Computed values

According to DFT (PBEsol), Pd2ZnBi [Fm-3m, #225] (in the Pd2AgBi lattice) has a lowest zone-center optical phonon frequency (negative if imaginary) of 84.67 cm^-1.

At the DFT (PBEsol) level, NaLaZr2O6 [P4/mmm] shows an elastic constant C33 of 341.6 GPa, an elastic constant C44 of 55.71 GPa, a VRH Poisson's ratio of 0.300, a speed of sound (longitudinal, polycrystalline) of 7.144 km/s, a shear sound speed (polycrystalline) of 3.820 km/s and a Debye temperature from elastic constants of 530.2 K.

At the TPSS level, PtAgCuAl [Pmmm, #47] (+1% uniaxial deformation along [010], cell otherwise fixed) shows a DOS near EF (about ±0.2 eV) of 0.364 states/eV per atom and an average electron speed at the Fermi level of 7.273 10⁵ m/s.

At the DFT (PBE) level, Na2NiO2 [Immm, #71] (+1% [100] uniaxial strain) shows a theoretical min. direct gap of 1.171 eV.

According to Tersoff (force field), C [Ia-3, #206] has a volume per atom of 5.4 Å³/atom. As measured, C (Fd-3m) has a volume of 5.67 Å³/atom (323 K, diffraction).

At the LAK level, Mn3GaN [Pm-3m, #221] shows a net magnetization of 2.26 μB per atom.

At the DFT (PBEsol) level, W2MoN3 [P-6m2, #187] (biaxially strained by -2% in the (0001) plane) shows a unit cell dimension a of 2.787 Å, a lattice constant c of 8.709 Å, a ρ_calc of 14.33 g/cm^3, a mean distance to the closest neighbouring atom of 2.146 Å, a shortest W–X distance (X in the first shell) of 2.125 Å and a maximum distance from W to its first-shell neighbors of 2.167 Å.

At the DFT (PBEsol) level, NaAsF4 [Cmcm, #63] shows a ΔEf of -2.32 eV/atom.

According to r2SCAN meta-GGA, Al4PAs3 [Pmm2] (remark: without LO-TO splitting) has a highest Γ-point phonon frequency of 420 cm^-1.

At the PBEsol+SOC level, Pt2In3 [P-3m1, #164] shows a theoretical band gap of 0.00 eV.

At the DFT-LDA level, Hg2SSe [P3m1, #156] (biaxially strained by +1.2% in the (0001) plane) shows a volume per atom of 26.8 Å³/atom.

At the rev-vdW-DF2 level, 1T-TiSe2 [P-3m1] (+2% biaxial strain in the (0001) plane) shows a lowest zone-center optical phonon frequency (negative if imaginary) of 136.9 cm^-1.

At the HSE06@PBE level, BaTeSe [Fmmm, #69] (biaxially strained by -0.5% in the (010) plane) shows a theoretical min. direct gap of 1.902 eV.

According to BLYP, GeAl2SnO6 [R3] (remark: doubtful: it includes the strain energy of another functional's geometry) has a ΔEf of -2.09 eV/atom.

At the DFT-LDA level, TiNb [Cmmm] shows a lowest zone-center optical phonon frequency (negative if imaginary) of 83.97 cm^-1.

According to r2SCAN meta-GGA, Pb3Ge2Sn [P3m1, #156] has a theoretical band gap of 0.00 eV.

According to r2SCAN meta-GGA, HfTi3Se8 [P-43m] has a ΔEf of -0.95 eV/atom.

According to r2SCAN meta-GGA, Ga2AlN3 [Immm, #71] (-0.5% [001] uniaxial strain) has a maximum distance from N to its first-shell neighbors of 2.114 Å and an average strain perpendicular to the loading direction of 0.101 %.

At the TPSS level, HfZr2O6 [I4/mmm, #139] shows a theoretical band gap of 3.57 eV.

At the DFT-LDA level, Cd3Cu3P4 [P-42m] (at 2 GPa) (remark: doubtful) shows a DOS near EF (about ±0.2 eV) of 0.453 states/eV per atom.

At the LDA (VWN) level, wurtzite ZnO [P63mc] (+1.5% uniaxial strain along [11-20], other dimensions held) shows a theoretical min. direct gap of 0.723 eV. Experimentally, unstrained ZnO (P63mc) has a band gap of 3.44 eV (0 K).

According to PBE+D3(BJ), Sc2Se2Te [R3m, #160] (biaxially strained by -1% in the (0001) plane) has a volume per atom of 24.3 Å³/atom.

At the r2SCAN meta-GGA level, HoOs2Sn2 [I4/mmm, #139] shows a net magnetization of 0.77 μB per atom.

At the SCAN level, Si5C3 [Cm, #8] (sheared by +0.75% between the [001] and [010] axes) shows a DOS near EF (about ±0.2 eV) of 0.100 states/eV per atom.

At the DFT (PBE) level, Rb2PdCl6 [Fm-3m, #225] (in the Cs2PdCl6 lattice) shows a mean electronic dielectric constant ε∞ of 2.982, a static refractive index n(0) averaged over directions of 1.727 and a refractive index difference ne − no of 0.000.

At the DFT (PBEsol) level, a sheet of HfTaS2Te2 shows a DOS near EF (about ±0.2 eV) of 0.519 states/eV per atom.

According to PET-OMat-S (machine-learned potential), GaSc5N6 [P-6m2] has a B0 of 157 GPa.

According to DFT (PBE), orthorhombic Ag2SO4 [Fddd, #70] has a mean electronic dielectric constant ε∞ of 3.728 and a static refractive index n(0) averaged over directions of 1.931. As measured, it has a refractive index of 1.758.

At the DFT (PBE) level, HgBe3S3Se [P3m1, #156] (remark: without LO-TO splitting) shows a highest Γ-point phonon frequency of 617 cm^-1.

According to DFT (PBEsol), half-Heusler ScPdSb [F-43m] has a lowest zone-center optical phonon frequency (negative if imaginary) of 175.1 cm^-1.

According to HSE06@PBE, Pb8S2Se3Te3 [Pmm2, #25] (+2% [001] uniaxial strain) has a theoretical min. direct gap of 1.017 eV.

At the PET-OMAD-S (machine-learned potential) level, Na4MgAg [I422, #97] shows a lowest zone-center optical phonon frequency (negative if imaginary) of 43.72 cm^-1.